crystal  space group  case  functional  remark  result  lab value
GeSi4C5  Imm2  -  PBEsol  doubtful  harmonic mean of the directional hole effective masses 0.537 m_e  -
3R-WS2  R3m  -0.75% biaxial strain in the (0001) plane  GFN1-xTB (tight binding)  -  harmonic mean of the directional hole effective masses 0.630 m_e; strain energy 1.453 meV per atom; average in-plane stress (tensile positive) -1.859 GPa  WS2 (single layer, P63/mmc): hole mass = 0.4 m_e (monolayer, film, 110 K, ARPES)
Mg3ScGaO6  R3m  -  PBE  -  harmonic mean of the directional hole effective masses 1.248 m_e  -
Ba2HfPbO6  P4/mmm  +1.5% biaxial strain in the (001) plane  PBEsol  doubtful  harmonic mean of the directional hole effective masses 1.458 m_e  -
HfSnO4  I41/a  -  r2SCAN  doubtful  harmonic mean of the directional hole effective masses 1.446 m_e  -
CdAl4O7  C2/c  +2.4% uniaxial strain along [100]  r2SCAN  doubtful  harmonic mean of the directional hole effective masses 1.543 m_e  -
BaSnZr2O6  Pmm2  -  PBEsol  doubtful  harmonic mean of the directional hole effective masses 2.286 m_e  -
LaScAl2O6  I-42m  -  PBE  -  harmonic mean of the directional hole effective masses 1.047 m_e  -